Calculated properties

LDA gives TiNbAu (P4/nmm) (uniaxial ε_[100] = +2.4%, ε⊥ = 0) an electronic density of states near the Fermi level (within about 0.2 eV) of 0.944 states/eV per atom.
HSE12s gives MgRh5 (R32) ((0001) in-plane biaxial strain of -1.2%) a mean atomic volume of 13.5 Å3/atom.
r²SCAN gives La2Ru2Zn (Immm) an electronic density of states near the Fermi level (within about 0.2 eV) of 0.557 states/eV per atom.
r²SCAN gives rhombohedral antimony ((10-10) in-plane biaxial strain of +1.5%) (remark: without LO-TO splitting) a highest-frequency Γ mode without LO–TO splitting of 160 1/cm. When Sb (R-3m) is measured, the highest zone-centre phonon is 150 cm⁻¹ (at room temperature, by Raman spectroscopy, on crystalline antimony of 99.999% purity).
r²SCAN+D3(BJ) gives ordered Cd0.25Hg0.25Zn0.5Se (I-4) a heat of formation of -0.65 eV atom⁻¹.
HSE12s predicts that SrIrCoB2 (I-4m2) (remark: without LO-TO splitting) has a highest-frequency Γ mode without LO–TO splitting of 703 1/cm.
PBEsol+SOC gives NbCr7 (I4/mmm) an electronic density of states near the Fermi level (within about 0.2 eV) of 0.671 states/eV per atom.
r²SCAN gives ordered Rb0.5K1.5N2F (Cm) (at 10 GPa) a longest center-to-vertex distance in the Rb coordination polyhedron of 2.945 Å and a dilatation ΔV/V of -20.67 %.
PBEsol predicts that lithium gallium sulfide (I-42d) (remark: doubtful: two programs disagree under PBEsol) has a mean atomic volume of 20.1 Å3/atom. In the lab, LiGaS2 (Pna21) shows a volume of 20.01 Å³/atom (diffraction).
BEEF-vdW predicts that Hg3ZnS2Te2 (Pmm2) (remark: doubtful: the result may have an error that comes from the set-up or the analysis) has a lowest optical-branch frequency at the BZ center (negative for an imaginary mode) of -30.66 1/cm.
TM predicts that KAg2YCl6 (R-3) has a mean atomic volume of 28.7 Å3/atom.
N12-SX predicts that CsRbV2N4 (F-43m) (remark: doubtful) has a hole effective mass mh* harmonically averaged over directions of 0.311 m_e.